Calculated properties

compound  space group  system  method  remark  average volume per atom [Å3/atom]  experiment
delafossite YCuO2  R-3m  -  WC  -  15.1  -
TaNbWRu  P4mm  -  DFT-PBEsol  -  16.0  -
Zr4LiCu  Cmmm  -  DFT-r2SCAN  -  19.8  -
Na2Ga2SeTe3  C2  -  optPBE-vdW  -  32.8  -
Pb4CdSTe4  R-3m  +3% uniaxial strain along [1-100]  r2SCAN0+SOC  -  31.6  -
tetragonal germania  -  -0.8% uniaxial strain along [001]  DFT-r2SCAN  -  9.3  unstrained GeO2 (P42/mnm): volume 9.23 Å³/atom (diffraction)
V2MoSi2  P4/mbm  -  optB86b-vdW  -  13.5  -
LaPdSi  P-6m2  -2.4% uniaxial strain along [1-100]  DFT-HSE06  -  22.3  -
CaMg2CdO4  Cmmm  +3% biaxial strain in the (001) plane  PET-OMat-S (machine-learned potential)  -  12.6  -
AgIn2NiBiSb  C2  -  BEEF-vdW  -  23.4  -
Cs5AgCl4  I4/mmm  -  PET-MAD-S 1.6 (machine-learned potential)  -  44.2  -
Al5N2P3  R3m  -  PET-OMAD-S (machine-learned potential)  -  16.1  -
GdSnN  P4/nmm  -  DFT-r2SCAN  -  22.5  -
Cd4SSe2Te  Amm2  -  DFT-r2SCAN  -  29.5  -
Cd7S5Te2  R3m  -  DFT-r2SCAN  -  28.0  -
In2B3Sb5  R3m  -  DFT-PBEsol  -  23.0  -
InCdBiBr6  P312  -  DFT-PBEsol  -  34.9  -
Hg6Se2Te3S  C2  -  SevenNet-l3i5 (machine-learned potential)  doubtful: it relaxed to a cell whose proportions differ from the given one's by over 8%  32.3  -
Cu2In  P4/nmm  -  DFT-HSE06  -  16.0  -
Sr6As3ICl2  C2/m  -  DFT-r2SCAN  -  33.1  -
ordered Hg0.5Mg0.5Se  Pmc2_1  +2.4% biaxial strain in the (001) plane  PET-OMAD-S+D3(BJ) (machine-learned potential)  -  27.1  -
TiAgZnIn  P4mm  -  GAM  -  18.4  -
Sr2Au3Ga  Pmm2  -  DFT-r2SCAN  -  25.3  -
Cd2Hg4STe5  P3m1  +0.5% uniaxial strain along [1-100]  PET-MAD-S 1.6 (machine-learned potential)  -  33.9  -